First-principles data

[DFT (PBE)] Sr2HfZrO6 (I4/m), substitutional La impurity at the Sr site, 1/8 substitution: a-axis lattice constant = 5.793 angstrom, lattice constant c = 8.375 angstrom, doped-site bond distance d_avg, averaged over the 8 nearest neighbours = 2.661 angstrom, relative change in volume per atom = -0.007 %
[DFT (PBE)] GaAl5PAs5 (Pm): average distance from As to its 4 nearest neighbors = 2.477 angstrom
[DFT (PBEsol)] FeCo5 (P2/m), (001) surface, 12.0 Å film: specific surface energy = 2.52 J/m^2
[HSEsol] NaI (Fm-3m): calculated bandgap energy = 4.64 eV; vs expt.: band gap 5.9 eV (at an uncertain temperature)
[DFT (PBEsol)] Ta3WGe4Si4 (Cm): electronic DOS in a window of about ±0.4 eV centered on the Fermi energy = 0.252 states/eV per atom, alloy formation enthalpy from the Cm parent compounds WGeSi and TaGeSi = -13.69 meV/atom
[DFT (PBE)] Zn2Al3, thin (010)-oriented layer, t_film ≈ 14 Å, surface ∥ parent {110}_cubic (remark: doubtful): electronic DOS in a window of about ±0.2 eV centered on the Fermi energy = 0.347 states/eV per atom
[MEAM (force field)] MnFeCoNi (Pmm2): cell volume per atom = 11.5 Å3/atom
[RPBE] Zr3CN (R-3), neutral O interstitial, 30-atom cell, chemical potentials of the pure elements (remark: doubtful: it includes the strain energy of another functional's geometry): formation energy = -5.07 eV